We ran r²SCAN on monoclinic Cd2Bi2S4IBr (Cm) and found that its smallest first-neighbour distance of cadmium is 2.615 Å and its maximum distance from Cd to its first-shell neighbors is 2.955 Å. We ran SevenNet-0 (machine-learned potential) on rhombohedral intermetallic RuNi (R-3m) (-1% biaxial strain parallel to (0001)) and found that its ΔE vs. the undeformed cell is 3.801 meV per atom and its average in-plane stress (tensile positive) is -4.893 GPa. When AlInO3 (R3c) (-1.6% biaxial strain in the (0001) plane) is calculated with AM05, the hole conductivity effective mass (directional harmonic mean) is 2.126 m_0. When monoclinic Na6TaNbO16 (sodium tantalum niobium oxide) (C2) is calculated with PBE, the mean Na-site bond distance (CN = 4) is 2.392 Å. When orthorhombic Sn2SiGe3 (Imm2) (-1% biaxial strain parallel to (001)) is calculated with LDA, the calculated band gap is 0.00 eV. When monoclinic P2TeO8 (C2/m) is calculated with MACE-MPA-0+D3(BJ) (machine-learned potential), the cell volume per atom is 12.7 A^3/atom. We ran PBEsol on In3AlP2As2 (Cm) (+1% biaxial strain in the (001) plane) and found that its hole conductivity effective mass (directional harmonic mean) is 0.107 m_0, its ΔE vs. the undeformed cell is 1.644 meV per atom and its average in-plane stress (tensile positive) is 1.044 GPa. We ran PBE+D4 on tetragonal Ag2CaH2Cl2 (P4/mmm) and found that its E_form is -0.38 eV atom⁻¹. When orthorhombic tantalum(V) oxide (Pmmn) is calculated with PBEsol (remark: doubtful), the ⟨dNN⟩ is 1.930 Å and the minimum Ta–neighbor distance d_min is 1.903 Å. We ran PBE on trigonal PbMgSSe (P3m1) (under 2 GPa pressure) and found that its cell volume per atom is 29.6 A^3/atom. When a 2D slab of PbZrBr6 (lead zirconium bromide) (in-plane strain: +1.5%, biaxial) is calculated with LDA, the ΔE vs. the undeformed cell is 1.136 meV per atom and the avg. in-plane σ2D (tension > 0) is 0.234 N/m. When orthorhombic ZnHgSSe (Pmm2) is calculated with PBEsol, the cell volume per atom is 23.8 A^3/atom. When Na2Ba2H3F3 (P-4m2) is calculated with GW (G₀W₀@PBE), the calculated band gap is 5.61 eV. We ran GFN1-xTB (tight binding) on hexagonal NbW3S8 (niobium tungsten sulfide) (P-6m2) (-1.2% biaxial strain parallel to (0001)) (remark: doubtful: the average over energy may be far from the value at the Fermi level itself, and can even change the other way) and found that its density of states within about 0.4 eV of the Fermi energy is 0.266 states/eV per atom. We ran HSE06@PBE on trigonal Mg2ZnO3 (magnesium zinc oxide) (P-3m1) (uniaxially strained by -2% along [0001]) and found that its calculated direct gap Eg,dir is 5.239 eV. We ran PBE on Pb2SnZrS2O4 (I4/m) (remark: doubtful: it includes the strain energy of another functional's geometry) and found that its E_form is -1.37 eV atom⁻¹. We ran PBEsol on InGa3Al2N6 (Cm) (+3% biaxial strain in the (010) plane) (remark: doubtful) and found that its hole conductivity effective mass (directional harmonic mean) is 0.538 m_0. We ran PET-OMat-S (machine-learned potential) on Ge3Si3N8 (P-6) (at 10 GPa) and found that its cell volume per atom is 11.1 A^3/atom. When trigonal HgZnAsI (P3m1) (lattice parameters set to CdZnAsI values) is calculated with PBE+D3(BJ) (remark: without LO-TO splitting), the highest optical phonon frequency at Γ is 235 cm-1. We ran HSE06 on orthorhombic KNaFeF4 (potassium sodium iron fluoride) (Fmm2) and found that its magnetization M is 0.00 μ_B/atom. When IrPt2NiAl4 (Pmm2) (on the lattice of IrCo2NiAl4) is calculated with r²SCAN, the density of states within about 0.2 eV of the Fermi energy is 0.324 states/eV per atom. We ran PBEsol on orthorhombic Tl2ClI (Amm2) (uniaxially strained by -4.5% along [100]) and found that its maximum distance from Cl to its first-shell neighbors is 2.917 Å and its average Poisson strain is 1.816 %. Measurements on ZrMo2 (Fd-3m) find a volume of 17.92 Å³/atom (diffraction). When C15 ZrMo2 (Fd-3m) is calculated with PBEsol, the cell volume per atom is 17.9 A^3/atom. We ran GW (G₀W₀@PBEsol) on hexagonal lithium niobite (P6_3/mmc) and found that its calculated direct gap Eg,dir is 2.431 eV. When cubic intermetallic LaYAl4 (F-43m) is calculated with r²SCAN, the density of states within about 0.2 eV of the Fermi energy is 0.610 states/eV per atom. We ran PBEsol on tetragonal scandium orthotantalate (I-4m2) and found that its static relative permittivity is 30.6. We ran PBE on hexagonal SiGe (P6_3/mmc) and found that its density of states within about 0.2 eV of the Fermi energy is 0.371 states/eV per atom, its ⟨vF⟩ is 11.14 10⁵ m/s, its Hill shear modulus is 26.68 GPa, its isotropic Young's modulus in the Voigt–Reuss–Hill (VRH) scheme is 71.21 GPa, its E − E(P-6m2) is 314.3 meV per atom and its VRH Poisson's ratio is 0.334. When orthorhombic intermetallic FeCoPtNi (Pmmm) is calculated with PBEsol, the cell volume per atom is 11.9 A^3/atom. We ran mBJ on tetragonal KLaSn2O6 (potassium lanthanum tin oxide) (I-42m) and found that its calculated band gap is 3.03 eV. We ran SevenNet-l3i5+D3(BJ) (machine-learned potential) on trigonal W2S3Te (P3m1) and found that its cell volume per atom is 19.1 A^3/atom. We ran MACE-MPA-0 (machine-learned potential) on Hf2TaNbC4 (C2/m) (remark: without LO-TO splitting) and found that its highest optical phonon frequency at Γ is 696 cm-1. When trigonal SnSi5C6 (P3m1) (+2.4% biaxial strain parallel to (0001)) is calculated with PBE, the unit-cell parameter a is 3.253 Å, the c-axis length is 15.59 Å, the mass density is 3.848 g/cm³, the ⟨dNN⟩ is 1.916 Å, the smallest first-neighbour distance of carbon is 1.856 Å and the maximum distance from C to its first-shell neighbors is 2.081 Å.